formula  space group  case  lab value  theory  remark  result
Cu5Co13O24  I-4m2, #119  -  -  r2SCAN+U  -  calculated electronic band gap 1.13 eV
K2Ti5Te8  Pm, #6  -  -  r²SCAN  the magnetic order is undecided  largest atomic magnetic moment 1.22 Bohr magnetons; energy advantage of parallel spin alignment over the best alternative arrangement 0.0 meV per magnetic atom
Sr2VO4F  P21/c, #14  -  -  r²SCAN  -  crystallographic density Dx 4.06 g/cc; energy above the lowest-energy combination of other phases 20 meV/atom; atomisation energy per atom 5.90 eV per atom
CuVF3  P3  -  -  r2SCAN+U  -  largest atomic magnetic moment 2.18 Bohr magnetons; Js 0.33 T; abs(P(EF)) 47 %; energy advantage of parallel spin alignment over the best alternative arrangement -9 meV per magnetic atom
HP-Bi2O3  P31c  -  Bi2O3 (monoclinic, P21/c): cohesive energy 3.573 eV per atom (0 K); Bi2O3 (α (bismite), P21/c): density 9.371 g/cm³ (298 K, X-ray density)  r²SCAN  -  crystallographic density Dx 9.64 g/cc; energy above the lowest-energy combination of other phases 35 meV/atom; atomisation energy per atom 3.87 eV per atom
LuFe2CrO6  P1, #1  -  -  r2SCAN+U  -  largest atomic magnetic moment 3.94 Bohr magnetons; Js 0.18 T; energy advantage of parallel spin alignment over the best alternative arrangement -148 meV per magnetic atom
V2Pd4Au3  Immm  -  -  r²SCAN  -  crystallographic density Dx 13.26 g/cc; energy above the lowest-energy combination of other phases 20 meV/atom; atomisation energy per atom 4.21 eV per atom; DOS(EF) 0.61 per eV per atom
Tl2Ba2GeSe5  P-1, #2  -  -  r²SCAN  -  net magnetization 0.00 μB per atom
FeAuSi2  P21, #4  -  -  r²SCAN  -  net magnetization 0.00 μB per atom
Cu2HfF8  I422, #97  -  -  r2SCAN+U  -  E_f -2.85 eV per atom
Mn3In2Al4Te7Se5  Pmm2, #25  -  -  r2SCAN+rVV10  -  net magnetization 0.00 μB per atom
AgGaTeS  Cc, #9  (221)-oriented surface  -  r2SCAN+rVV10  -  surface energy 0.49 J/m2
AuGaZrO4  C2/m, #12  -  -  r2SCAN+rVV10  -  calculated direct gap Eg^dir 2.81 eV
AGS (AgGaS2)  P3m1, #156  -  AgGaS2 (I-42d): highest zone-centre phonon 368.3 cm⁻¹ (E(TO) mode)  r2SCAN, harmonic  -  lowest Γ-point optical phonon frequency (r2SCAN, negative if imaginary) 47 cm-1; ω_max(Γ) (r2SCAN, no LO-TO splitting) 367 cm-1; min. cell-doubling phonon freq. (r2SCAN, imaginary as negative) 16 cm-1; r2SCAN imaginary soft-mode frequency (most negative value, 0 if none) 0 cm-1; max. phonon freq. (r2SCAN) 377 cm-1; centre of gravity of the r²SCAN vibrational density of states 173 cm-1
1T-SiTe2  P-3m1  no spin  -  r2SCAN+rVV10  -  average volume per atom 27.9 A^3/atom
Ti2TaVN6  Pmn21, #31  -  -  r²SCAN  -  E_f -1.14 eV per atom
Al2TeS4  I4/m, #87  -  -  r2SCAN+rVV10  -  crystallographic density Dx 3.20 g/cc; atomisation energy per atom 4.06 eV per atom
BaSn2AsN  Pna21, #33  -  -  r2SCAN+rVV10  -  calculated electronic band gap 0.97 eV
Sc2Fe3Si3  P21/m, #11  -  -  r²SCAN  the magnetic order is undecided  largest atomic magnetic moment 2.77 Bohr magnetons; Js 0.55 T; abs(P(EF)) 5 %
CeMnFeB6  Pmmm, #47  -  -  r²SCAN  -  elastic shear modulus 194.1 GPa; tensile modulus 446 GPa
LiCuMnSe2  P3m1, #156  -  -  r²SCAN  -  average volume per atom 19.0 A^3/atom
TiNbFe4Sn2  P4/mmm, #123  -  -  r²SCAN  -  average volume per atom 14.7 A^3/atom
Mn3Fe2SiC  Fd-3m  (100) surface  -  r²SCAN  -  surface energy 2.23 J/m2
CaAl2TaS6  P-1, #2  -  -  r2SCAN+rVV10  -  average volume per atom 21.8 A^3/atom